formula  space group  system  theory  remark  theoretical band gap [eV]  experiment
rock-salt CsF  Fm-3m  (110) surface, 12.6 Å film  PBE  -  4.62  bulk CsF (Fm-3m): band gap 9.9 eV
matlockite PbFCl(100) surface  P4/nmm  4.0-Å-thick slab  PBE  -  3.68  bulk PbFCl (P4/nmm): band gap 5.2 eV (single crystal, reflection spectroscopy)
Na2PdAs2  Cmcm  -  PBEsol  -  0.00  -
beta-Ag2Te  P21/c  (010) surface, 8.8 Å film  revPBE  -  0.00  bulk Ag2Te (P21/c): band gap 0.06 eV
In2GaAs3(010) surface  Cc  19.0-Å-thick slab  HSEsol  -  1.10  -
BST50  Fm-3m  -  PBE0  -  4.05  Ba0.5Sr0.5TiO3 (alloy, Pm-3m): optical gap 3.96 eV (film)
SiHfO4  P4/nbm  -  HSE06@PBE  -  6.09  SiHfO4 (amorphous): band gap 6.0 eV
Ga3PAsSb(11-20) surface  P3m1  8.1-Å-thick slab  HSE06  -  1.48  -
B2 AuZn(110) surface  -  13.5-Å-thick slab  PBEsol  -  0.00  bulk AuZn (CsCl type, Pm-3m): band gap 0 eV (a metal, no gap)
t-zirconia  -  -  PBE0@PBE  -  6.79  band gap 5.8 eV (tetragonal)
Ga2Al3As5(100) surface  Imm2  4.1-Å-thick slab  PBE0@PBE  doubtful: the k-points may have missed a band edge, or a crossing of bands  3.16  -
SrSnN2(100) surface  P4/nmm  6.0-Å-thick slab  HSE03  -  0.22  -
zinc-blende indium arsenide  -  -  r2SCAN+D3(BJ)  doubtful: the gap is so narrow that the bands may be crossed or inverted  0.12  band gap 0.35 eV (zincblende, 300 K)
cesium tin(IV) iodide double perovskite  -  -  AM05  -  0.18  -
Mg4CaZnCl12  -  two-dimensional structure  HSE06  -  6.50  -
herzenbergite (tin monosulfide)  -  -  r2SCAN  doubtful: the k-points may have missed a band edge, or a crossing of bands  1.00  band gap 1.1 eV (herzenbergite, indirect)